Computed values

Calculations on Ge5SSeTe3 [Cm] with DFT-LDA yield an electron effective mass m* of 0.19 m_0.

With GGA-PBEsol, we obtain for a neutral arsenic vacancy ($\mathrm{V_{As}}$) (site 1 of 2) in ordered GaP$_{0.4}$As$_{0.6}$ [Cm] (cell size N$_{atoms}$ = 30) (remark: doubtful: it relaxed to a cell whose proportions differ from the given one's by over 8%) a calculated largest E$_g$ near the Fermi energy of 0.467 eV and a calculated E$_{LUMO}$ − E$_{HOMO}$ of 0.000 eV. Experimentally, undoped GaP0.4As0.6 (alloy, F-43m) has a band gap of 1.91 eV (300 K).

With GGA-PBE, we obtain for a neutral Al-on-Ga antisite (next to 2 N and 2 P) in Ga3Al3NP5 [Cm] (36-atom cell) a mean outward relaxation of the nearest neighbours around the defect of -0.076 Å and a maximum displacement of a host atom from its unrelaxed position of 0.120 Å.

Calculations on the (110) ZnTe surface (d$_{slab}$ = 6.4 Å) with SCAN yield a VBM depth below vacuum of 5.35 eV. Experimentally, it has an ionisation energy of 5.76 eV ((110) face).

With r²SCAN, we obtain for Sn2GeSi5 [Pm] a mean atomic volume of 23.8 Å³/atom.

Calculations on the (11$\bar{2}$0) NiCdO$_2$ surface [P3m1] (d$_{slab}$ = 6.5 Å) with GGA-PBE yield an E$_{vac}$ − E$_F$ of 4.29 eV.

With GGA-PBE, we obtain for a molybdenum-on-titanium substitution ($\mathrm{Mo_{Ti}}$) (site 2 of 4) in Ti$_6$CN$_5$ [P2/m] (1 of 12 replaced) a density of states within about 0.4 eV of the Fermi energy of 0.396 states/eV per atom.

With HSE, we obtain for a (110) slab of MgO (ca. 10 Å thick) a VBM depth below vacuum of 5.74 eV.

With r²SCAN, we obtain for ScIn2Al3Mg3O12 [Cm] a D$_{calc}$ of 4.449 g cm⁻³, an average nearest-neighbor distance ⟨d$_{NN}$⟩ of 1.934 Å, a unit-cell edge length a of 5.662 Å, a b-axis lattice constant of 9.806 Å, a c of 8.553 Å and a conventional-cell β of 102.7 deg.

Calculations on a hafnium-on-zirconium substitution ($\mathrm{Hf_{Zr}}$) (site 2 of 3) in ordered Zr$_5$Al$_{0.5}$Ga$_{0.5}$Sn$_3$ [P$\bar{3}$1m] (with 5% hafnium) with r²SCAN yield a density of states within about 0.4 eV of the Fermi energy of 0.588 states/eV per atom.

Calculations on the (110) Ni$_2$PtFe surface [Imma] (d$_{slab}$ = 6.3 Å) with MACE-MPA-0 (machine-learned potential) yield a surface energy of 1.79 J/m2.

With GGA-PBEsol, we obtain for ordered CsPbCl$_{1.5}$I$_{0.5}$Br [Pmm2] a D$_{calc}$ of 4.535 g cm⁻³, an average nearest-neighbor distance ⟨d$_{NN}$⟩ of 3.060 Å, a unit-cell edge length a of 5.576 Å, a b-axis lattice constant of 6.082 Å, a c of 11.59 Å and a mean nearest-neighbour (NN) distance of bromine for a coordination number of 2 of 3.018 Å.

With HSE, we obtain for the (10-11) surface of CaMg2Sb2 [P-3m1] (10.6 Å film) a VBM depth below vacuum of 5.27 eV.

With GGA-PBEsol, we obtain for TaHfN$_2$ [P$\bar{6}$m2] a density of states within about 0.2 eV of the Fermi energy of 0.322 states/eV per atom and an average Fermi velocity of 4.955 10⁵ m/s.

Calculations on SnZrSi$_2$O$_8$ [Cm] with rigid-ion Morse (force field) yield a mean atomic volume of 24.2 Å³/atom.

Calculations on the (001) rutile HfO$_2$ surface (d$_{slab}$ = 6.4 Å) with vdW-DF-C09 yield a calculated energy band gap of 4.27 eV. When bulk HfO2 (phase not stated) is measured, the band gap is 5.55 eV.

Calculations on a neutral cobalt vacancy ($\mathrm{V_{Co}}$) in Co$_3$Ti$_3$Ge$_2$Si [P3] (cell size N$_{atoms}$ = 27) with rev-vdW-DF2 yield a density of states within about 0.4 eV of the Fermi energy of 0.749 states/eV per atom.

With GGA-PBEsol, we obtain for the (100) TiCuGe surface [Cmcm] (d$_{slab}$ = 3.8 Å) an E$_{vac}$ − E$_F$ of 4.01 eV.

Calculations on a neutral Sn-on-Cd antisite in CdZnSn2O6 [R3] (40-atom cell) with HSE06@PBE yield a calculated largest E$_g$ near the Fermi energy of 2.245 eV and a calculated E$_{LUMO}$ − E$_{HOMO}$ of 0.991 eV.

Calculations on a chlorine-on-selenium substitution ($\mathrm{Cl_{Se}}$) in MoSSe [P$\bar{6}$m2] (1 of 8 replaced) with PBE+D3(BJ) yield an energy of substitution of 0.58 eV.

Calculations on GaAlO3 [R-3] with GGA-PBEsol yield a mean atomic volume of 9.1 Å³/atom.

Calculations on the (110) CsCl-type MnV surface (d$_{slab}$ = 9.9 Å) with DFT-LDA (remark: doubtful) yield a surface energy of 3.56 J/m2.

Calculations on the (110) ZrSiO$_4$ surface [I4$_1$/amd] (d$_{slab}$ = 4.7 Å) with PBE0@PBE yield a calculated minimum direct band gap of 6.671 eV.

With GGA-PBE, we obtain for a (11$\bar{2}$0) slab of TaN (thickness ~10 Å, V replacing the outermost Ta atoms) a net magnetic moment μ of 0.22 μ_B/atom.